{"compound": "Ta3SiBi2", "space_group": "P1", "system": "no spin", "method": "r2SCAN+rVV10", "volume [Å³/atom]": 23.1}
{"compound": "Ba2HgSb2", "space_group": "Ibam", "method": "DFT-r2SCAN", "volume [Å³/atom]": 38.5}
{"compound": "Sn3Zn3P4", "space_group": "P-42_1m", "method": "r2SCAN+rVV10", "volume [Å³/atom]": 23.1}
{"compound": "CrCsN2", "space_group": "Fd-3m", "method": "DFT-r2SCAN", "volume [Å³/atom]": 17.2}
{"compound": "TiCoNi2Sb4", "space_group": "P4/mmm", "method": "r2SCAN+rVV10", "volume [Å³/atom]": 20.9}
{"compound": "IrGd2O5", "space_group": "C2/m", "method": "r2SCAN+rVV10", "volume [Å³/atom]": 13.8}
{"compound": "NiC (nickel monocarbide)", "space_group": "P-3m1", "method": "r2SCAN+rVV10", "volume [Å³/atom]": 10.1}
{"compound": "MnLiAs", "space_group": "P4/nmm", "method": "r2SCANh", "volume [Å³/atom]": 18.0, "measured": "volume 18.72 Å³/atom (diffraction)"}
{"compound": "AlYSiO5", "space_group": "P2_1/c", "method": "DFT-r2SCAN", "volume [Å³/atom]": 13.4}
{"compound": "HfTiMn4", "space_group": "R3m", "method": "DFT-r2SCAN", "volume [Å³/atom]": 14.9}
{"compound": "LiAlH4 (lithium aluminum hydride)", "space_group": "P2/m", "system": "no spin", "method": "r2SCAN+rVV10", "volume [Å³/atom]": 9.6, "measured": "LiAlH4 (P21/c): volume 11.47 Å³/atom (diffraction)"}
{"compound": "Al3Co4Fe", "space_group": "P4/mmm", "method": "DFT-r2SCAN", "volume [Å³/atom]": 11.4}
{"compound": "SrAgTiNbO6", "space_group": "R3", "method": "DFT-r2SCAN", "volume [Å³/atom]": 12.2}
{"compound": "BeLi2Cl4", "space_group": "Fddd", "method": "DFT-r2SCAN", "volume [Å³/atom]": 20.9}
{"compound": "MnP (manganese phosphide)", "space_group": "P6_3/mmc", "method": "DFT-r2SCAN", "volume [Å³/atom]": 14.1, "measured": "MnP (Pnma): volume 12.34 Å³/atom (diffraction)"}
{"compound": "Y2C3Sb", "space_group": "P2_1/c", "method": "r2SCAN+rVV10", "volume [Å³/atom]": 18.1}